Sr3TeSe2 [P-3m1], Na atom occupying a Sr lattice site (NaSr); the study of a defect (r2SCAN+rVV10, against HSE06's band edges, with one trapped carrier's self-interaction removed); defect's formation energy in mid-gap, under the growth that favours it: -0.03 eV
BaTe3O9 [P21/m]; HSE; calculated band gap: 3.44 eV
Ca3MnN3 [P63/m]; r²SCAN; bulk modulus: 88 GPa
RbCuZrS3 [Pnma]; r²SCAN; energy of the cheapest swap of two unlike atoms: 1.98 eV
Sb2Te3 [P-3c1]; r2SCAN+D4; shear modulus: 7 GPa; Young's modulus: 19 GPa [experiment: Sb2Te3 (R-3m): shear modulus 18 GPa (polycrystal, 300 K, resonant ultrasound), Young's modulus 45 GPa (polycrystal, 300 K, resonant ultrasound)]
CuGa2AsTe2 [I-4m2], (116) surface; r2SCAN+rVV10; surface energy: 0.59 J/m2
(302)-oriented CaSc2O4 surface [Pnma]; r2SCAN+rVV10; surface energy: 1.60 J/m2
NbOsSi [Pnma]; r²SCAN; magnetic moment: 0.00 μB/atom
NaPdIn2Pb2 [Cmcm]; r²SCAN; volume: 25.6 Å³/atom
Bi4HgW3O16 [Cc]; HSE; calculated band gap: 3.43 eV
BaSrLuH7 [C2/c]; r²SCAN; calculated band gap: 2.36 eV
Na2Se2O5 [P21/m]; r²SCAN; density: 3.45 g/cm³; energy above competing phases: -36 meV/atom; cohesive energy: 3.70 eV/atom
Pd3BeAl2 [Cmmm]; GGA-PBEsol; density: 8.06 g/cm³; states at Fermi level: 0.37 per eV per atom
Fe6Sb6O17 [P-4]; r2SCAN+U; shear modulus: 21 GPa; Young's modulus: 57 GPa
HfTi2C2Sb2 [R-3m]; r²SCAN; magnetic moment: 0.00 μB/atom
Cu2HgSnTeSe3 [Cm]; HSE; calculated least direct gap: 0.29 eV; calculated band gap with spin-orbit coupling: 0.19 eV
TiIrGe [F-43m]; a learned potential, on slabs that it relaxed and DFT didn't; mean surface energy of the equilibrium shape, from slabs that a learned potential relaxed and DFT didn't: 1.81 J/m²; share of the equilibrium shape on its main form of face, from slabs that a learned potential relaxed and DFT didn't: 59 %; flatness of the equilibrium shape, from slabs that a learned potential relaxed and DFT didn't: 1; elongation of the equilibrium shape, from slabs that a learned potential relaxed and DFT didn't: 1; sphericity of the equilibrium shape, from slabs that a learned potential relaxed and DFT didn't: 0.97
(103)-oriented La4NiBi2 surface [I-42d], spin-paired calculation; GGA-PBEsol; surface energy: 0.81 J/m2
Ba5W4O15 [P63/mmc]; r2SCAN+rVV10; shear modulus: 60 GPa; Young's modulus: 156 GPa
ordered Sr0.25Ca0.75CuN [P-4m2], gap: HSE06, wavelength: 589, thickness: 500; r2SCAN with independent particles and HSE06's gap, where absorption reaches 1 per μm (remark: by direct transitions alone, 0.09 eV above the indirect gap); photon energy at which absorption reaches 1 per μm: 1.26 eV
Rb6Pb6Ti4Si2O21 [P-31m]; r²SCAN; density: 5.25 g/cm³; energy above competing phases: 2 meV/atom; cohesive energy: 5.18 eV/atom
Rb2SiO3 [Cmcm]; r²SCAN; density: 3.72 g/cm³; energy above competing phases: 29 meV/atom; cohesive energy: 4.90 eV/atom
RbAuSe [Cmcm]; r2SCAN+rVV10; density: 6.40 g/cm³; energy above competing phases: -43 meV/atom; cohesive energy: 3.26 eV/atom
(110)-oriented Co8Si surface [I4/mmm]; r²SCAN; surface energy: 2.15 J/m2